| Crystal | Symmetry | System | Functional | Remark | Result | experiment |
|---|---|---|---|---|---|---|
| cubic SnPtLi2 | F-43m, cubic | - | r2SCAN | - | calculated density 8.68 g/cc; signed distance to the hull of all other phases (positive above) -58 meV atom⁻¹; cohesive energy of the solid 3.71 eV/atom; DOS at the Fermi level 0.32 per eV per atom | - |
| monoclinic GdSiBO5 | P21/c, monoclinic | - | r2SCAN | - | enthalpy of formation -3.20 eV/atom | - |
| α-Hg | R-3m | (01-15) surface | r2SCAN+rVV10 | - | work function φ 4.28 eV | Hg (solid, R-3m): work function = 4.49 eV |
| rhombohedral Ti6CuHgC3Bi | R3m, rhombohedral | - | r2SCAN | the magnetic order is undecided | maximum local moment m_max 0.15 μ_B; μ0M 0.05 T; magnitude of the spin polarization at the Fermi level 9 % | - |
| spinel Sc2CdSe4 | - | - | G0W0@r2SCAN (with r2SCAN's spin-orbit coupling added) | - | calculated direct bandgap Eg,dir (G0W0 with SOC) 1.71 eV; calculated energy of the minimum direct gap above Eg in G₀W₀ with SO coupling 0.00 eV | - |
| orthorhombic Ni2MgO4 | Imma, orthorhombic | - | r2SCAN+U | - | enthalpy of formation -1.59 eV/atom | - |
| tetragonal Mo8PdBa23O48 | P4/m, tetragonal | - | r2SCANh | - | total magnetic moment per atom 0.00 μB/atom | - |
| triclinic Nb4Hf3C5 | P-1, triclinic | - | r2SCAN | - | calculated density 9.86 g/cc; signed distance to the hull of all other phases (positive above) 61 meV atom⁻¹; cohesive energy of the solid 7.68 eV/atom; DOS at the Fermi level 0.38 per eV per atom | - |
| tetragonal Cu2SeS | P-4m2, tetragonal | - | r2SCAN | - | calculated electronic band gap 0.00 eV | - |
| tetragonal Zn8Be8Ge15OsN32 | P-4, tetragonal | - | B3LYP | - | calculated E_gap with SO coupling 2.17 eV; calculated density 5.70 g/cc; signed distance to the hull of all other phases (positive above) 91 meV atom⁻¹ | - |
| wurtzite BeTe | - | (10-10) surface | r2SCAN+rVV10 | - | CBM depth below vacuum (semi-local functional) 2.82 eV; semilocal ionization energy 5.33 eV | - |
| LiCaAlN2 | P21/c | - | r2SCAN | - | enthalpy of formation -1.23 eV/atom | - |
| orthorhombic AlSc4N3 | Pmmn, orthorhombic | neutral Al vacancy | r2SCAN | - | ΔM_tot per vacancy 0.44 μ_B | - |
| triclinic Hf11AuZn12O36 | P1, triclinic | - | HSE06 | - | enthalpy of formation -2.52 eV/atom | - |
| wurtzite CdTe | - | - | DD-RSH-CAM with spin-orbit coupling | - | calculated electronic band gap 1.72 eV | CdTe (P63mc): band gap = 1.47 eV (film, UV-Vis absorption) |
| triclinic Sr4Hf3SiB8O24 | P-1, triclinic | - | r2SCAN+rVV10 | - | calculated density 5.00 g/cc; cohesive energy of the solid 6.94 eV/atom | - |